{"compound": "Cu6Sn5", "space_group": "C2/c", "method": "HSE06+D3", "second-order elastic constant C33 [GPa]": 172, "second-order elastic constant C44 [GPa]": 48.9, "second-order elastic constant C66 [GPa]": 57.6}
{"compound": "LiSrAlF6", "space_group": "P-31c", "method": "vdW-DF3-opt2", "second-order elastic constant C33 [GPa]": 99.7, "second-order elastic constant C44 [GPa]": 45.2, "second-order elastic constant C66 [GPa]": 33.5}
{"compound": "rocksalt EuTe", "space_group": "Fm-3m", "method": "B3LYP", "second-order elastic constant C33 [GPa]": 74.6, "second-order elastic constant C44 [GPa]": 16.8, "second-order elastic constant C66 [GPa]": 16.8, "lab value": "C44 = 16.3 GPa (single crystal, 77.6 K, ultrasonic velocities)"}
{"compound": "LiH", "space_group": "Fm-3m", "method": "r²SCAN+rVV10", "second-order elastic constant C33 [GPa]": 85.5, "second-order elastic constant C44 [GPa]": 51.8, "second-order elastic constant C66 [GPa]": 51.8, "lab value": "C44 = 45.9 GPa (single crystal, 298 K, 7Li isotope, adiabatic)"}